Experiment gives SSeW (alloy, P63/mmc) an optical gap of 1.77 eV (1 layer, micro-photoluminescence peak). When SSeW (#164) (+1.2% uniaxial strain along [1-100]) is calculated with r2SCAN+rVV10, the calculated minimum vertical band gap is 1.770 eV.
In experiments on unstrained TiO2 (anatase, I41/amd), the smallest direct gap is 3.5 eV. When titanium(IV) oxide(B) (+3.6% uniaxial strain along [001]) is calculated with GFN1-xTB (tight binding), the calculated minimum vertical band gap is 2.152 eV.
We ran GW (G₀W₀@PBE) on In₂SeTe (#156) and found that its calculated minimum vertical band gap is 0.525 eV.
When Cs2InGaSe4 (I-42m) is calculated with vdW-DF-cx, the calculated minimum vertical band gap is 1.856 eV.
When AgI₄La (#26) is calculated with vdW-DF-cx, the calculated minimum vertical band gap is 1.977 eV.
When InN₂Sc (#123) (-2% uniaxial strain along [110]) is calculated with GGA-PBEsol, the calculated minimum vertical band gap is 0.933 eV.
We ran LDA (VWN) on Li₂NiO₂ (#71) and found that its calculated minimum vertical band gap is 0.972 eV.
We ran HSE06@PBE on hexagonal GST147 (+2% biaxial strain in the (0001) plane) (remark: doubtful: the step to a band edge, which was taken from another method's bands, may not hold here) and found that its calculated minimum vertical band gap is 0.217 eV.
Measurements on PbSnO3 (Fd-3m) find a band gap of 2.8 eV (powder, UV-vis diffuse reflectance). When lead metastannate (#99) is calculated with GW (G₀W₀@LDA), the calculated minimum vertical band gap is 3.779 eV.
When α-silver orthovanadate is calculated with PBE0, the calculated minimum vertical band gap is 3.187 eV.
We ran HSE on GaN₂Sc (#115) and found that its calculated minimum vertical band gap is 4.081 eV.
We ran GW (G₀W₀@PBE) on GaAlAsSb (R3m) and found that its calculated minimum vertical band gap is 1.174 eV.
When hafnium germanate (#65) is calculated with GW (G₀W₀@PBE), the calculated minimum vertical band gap is 3.132 eV.
When GaO₆Sc₃ (#146) is calculated with r2SCAN+rVV10, the calculated minimum vertical band gap is 4.960 eV.
We ran PBE+D3(BJ) on zirconium chloride (#13) (-3% uniaxial strain along [100]) and found that its calculated minimum vertical band gap is 3.667 eV.
When high-temperature tetragonal niobyl phosphate (+4.5% shear strain between [001] and [100]) is calculated with HSE06@PBE, the calculated minimum vertical band gap is 5.632 eV.
When delafossite silver aluminium oxide (#166) is calculated with HSEsol, the calculated minimum vertical band gap is 4.408 eV.
We ran r2SCAN+rVV10 on AlBN₁₀Sc₈ (#166) and found that its calculated minimum vertical band gap is 1.451 eV.
We ran PBE+D3 on Na2BiSbO6 (R3) (-1% biaxial strain in the (0001) plane) and found that its calculated minimum vertical band gap is 1.991 eV.
When BaCu2Se2 (Pnma) is measured, the band gap is 1.63 eV (diffuse reflectance). We ran GW (G₀W₀@PBE) on BaCu₂Se₂ (#139) and found that its calculated minimum vertical band gap is 0.891 eV.
Experimentally, unstrained CdTe (cubic, F-43m) has a band gap of 1.44 eV (direct). When cadmium(II) telluride (+3.6% uniaxial strain along [001], other dimensions held) is calculated with B3LYP+D3(BJ), the calculated minimum vertical band gap is 1.711 eV.
We ran GGA-PBE on MgCdSn2O4 (Amm2) (remark: doubtful: the gap is so narrow that the bands may be crossed or inverted) and found that its calculated minimum vertical band gap is 0.809 eV.
We ran HSE06@PBE on CdS₃Zn₂ (#156) and found that its calculated minimum vertical band gap is 2.664 eV.
When CdSnO3 (Pnma) is measured, the band gap is 3.0 eV (powder). When cadmium metastannate (#12) is calculated with r²SCAN, the calculated minimum vertical band gap is 1.280 eV.
We ran GW (G₀W₀@PBE) on Mg2SiGeO6 (R3) and found that its calculated minimum vertical band gap is 7.745 eV.
When hafnium zirconate (#65) (+2% uniaxial strain along [100]) is calculated with HSE06@PBE, the calculated minimum vertical band gap is 5.528 eV.
When cubic distrontium silicide (#225) is calculated with BLYP+D3(BJ), the calculated minimum vertical band gap is 0.913 eV.
We ran HSE on perovskite caesium cadmium fluoride (-1.6% biaxial strain in the (001) plane) and found that its calculated minimum vertical band gap is 6.870 eV.
Measurements on unstrained SrTiO3 (Pm-3m) find a smallest direct gap of 3.85 eV (spectroscopic ellipsometry at room temperature). We ran SCAN on strontium titanium oxide (#38) (on the lattice of BaTiO3) and found that its calculated minimum vertical band gap is 3.100 eV.
We ran HSE06@PBE on RbInZr2O6 (I-42m) (at 6 GPa) and found that its calculated minimum vertical band gap is 3.327 eV.
Experimentally, MoSe4W (alloy, P63/mmc) has a smallest direct gap of 1.56 eV (optical absorption at room temperature). When MoSe₄W (#187) is calculated with GW (G₀W₀@PBE), the calculated minimum vertical band gap is 1.765 eV.
We ran r2SCANh on PSbSnZn (#24) (on the lattice of ZnSnPAs) and found that its calculated minimum vertical band gap is 0.801 eV.